First-principles data

Compound & Space group & Method & Volume [Å³/atom] & measured \\
\hline
Hg$_4$Cd$_4$Te$_7$Se & P3m1, no. 156 & MACE-MPA-0 (machine-learned potential) & 36.0 & - \\
MoWTaAs$_3$ & Pm, no. 6 & DFT-LDA & 16.1 & - \\
CSi$_{11}$ & C2, no. 5 & GFN1-xTB (tight binding) & 19.8 & - \\
Ga3As2P & I-4m2 & r2SCAN meta-GGA & 21.9 & - \\
TaSbNbVO$_{10}$ & Pm, no. 6 & DFT (PBEsol) & 15.4 & - \\
θ-TaN & P-6m2 & MACE-MPA-0 (machine-learned potential) & 10.9 & volume 10.78 Å³/atom (diffraction) \\
hexagonal lanthanum(III) oxide & - & MACE-MPA-0 (machine-learned potential) & 16.5 & La2O3 (Ia-3): volume 18.62 Å³/atom (diffraction) \\
VGaO3 & R32 & PET-OMat-S (machine-learned potential) & 10.4 & - \\